r²SCAN run on In4N2PAs in P-42m finished: calculated bandgap energy = 0.0 eV
HSE06 run on SrF2 in Pnnm finished: calculated bandgap energy = 8.5 eV
B1WC run on rhombohedral Br6Ca2InK in R3, No. 146 finished: calculated bandgap energy = 4.4 eV
HSEsol run on cubic AgSn2 in Fm-3m, No. 225, biaxial ε∥ = -1.6%, (111) plane finished: calculated bandgap energy = 0.0 eV
HISS+SOC run on Ti3NbAl2N2 in P3m1 finished: calculated bandgap energy = 0.0 eV
vdW-DF2 run on B2NP in P-4m2, +2.4% biaxial strain in the (110) plane finished: calculated bandgap energy = 1.6 eV
HSE06 run on Hf2PdSi2 in Immm, at 3 GPa finished: calculated bandgap energy = 0.0 eV
GW (G0W0 from r²SCAN) run on Pb2SeTe in P-3m1 finished: calculated bandgap energy = 1.4 eV; vs expt.: PbSe0.5Te0.5 (alloy, Fm-3m): band gap = 0.3 eV (300 K, optical gap)
r²SCAN+SOC run on Cr3Si in Fm-3m, -1.6% uniaxial strain along [001] (remark: doubtful) finished: calculated bandgap energy = 0.0 eV; vs expt.: unstrained Cr3Si (A15, Pm-3n): band gap = 0 eV (metallic, no gap)
HSE06 run on orthorhombic Mg6SnZn in Amm2, No. 38 finished: calculated bandgap energy = 0.0 eV
r²SCAN-L run on monoclinic C2Sr in C2/m, No. 12 finished: calculated bandgap energy = 2.6 eV
PBEsol run on CsRbTeF6 in P3, +1% biaxial strain in the (0001) plane, other dimensions held finished: calculated bandgap energy = 4.6 eV
vdW-DF3-opt2 run on monoclinic Ca2HfP3SbZr in Pm, No. 6, biaxial ε∥ = -0.5%, (001) plane finished: calculated bandgap energy = 0.0 eV
B3PW91 run on rhombohedral Cl6CsInK2 in R3, No. 146, (0001) biaxial strain, ε∥ = +2%, ε⊥ = 0 finished: calculated bandgap energy = 5.4 eV
HSE06 run on FeAuF6 in R-3, -1.6% biaxial strain in the (10-10) plane finished: calculated bandgap energy = 2.6 eV
HISS run on tetragonal C2SrTi2 in I4/mmm, No. 139, constrained to the SrMn2C2 lattice finished: calculated bandgap energy = 0.0 eV
HSEsol run on monoclinic CdMnO2Se2Sr2 in Cm, No. 8 finished: calculated bandgap energy = 2.5 eV
MS2 run on SrZrSi2O7 in C2, on the lattice of SrZrGe2O7 finished: calculated bandgap energy = 4.6 eV
HSE06 run on trigonal Co9Ta2Ti in P-3m1, No. 164, biaxial ε∥ = -1.5%, (0001) plane finished: calculated bandgap energy = 0.0 eV
HSE06 run on rhombohedral BNZr3 in R-3, No. 148 finished: calculated bandgap energy = 0.0 eV
vdW-DF3-opt2 run on rhombohedral Nb2W5 in R-3m, No. 166, biaxial ε∥ = +1%, (0001) plane finished: calculated bandgap energy = 0.0 eV
HSE06 run on tetragonal Ba2STe in P4/mmm, No. 123 finished: calculated bandgap energy = 2.5 eV
HSE06 run on hexagonal Li2Te in P63/mmc, No. 194 finished: calculated bandgap energy = 2.8 eV
LDA run on monoclinic CdGeNa2SSe3 in Cm, No. 8 finished: calculated bandgap energy = 1.3 eV
HSE06 run on tetragonal KP2Ta in I-42d, No. 122 finished: calculated bandgap energy = 1.2 eV
LDA run on tetragonal CCuLa2Ni in P4/mmm, No. 123 finished: calculated bandgap energy = 0.0 eV
r²SCAN run on Sn3Pb2Si3 in P3m1, +0.5% biaxial strain in the (10-10) plane finished: calculated bandgap energy = 0.0 eV
HISS run on monoclinic CdCl2FTl in P21/m, No. 11 finished: calculated bandgap energy = 5.1 eV
PBEsol+U+D3 run on hexagonal AgAl2CuO4 in P-6m2, No. 187, biaxial ε∥ = -1%, (0001) plane finished: calculated bandgap energy = 1.4 eV
SCAN run on WZ AlAs finished: calculated bandgap energy = 2.0 eV; vs expt.: AlAs (zincblende, F-43m): band gap = 2.15 eV (300 K, indirect)
PBEsol+DMFT run on orthorhombic CoPtW in Imm2, No. 44, uniaxially strained by -2% along [010] finished: calculated bandgap energy = 0.0 eV
vdW-DF-cx run on tetragonal LuSSi in P4/nmm, No. 129 finished: calculated bandgap energy = 0.0 eV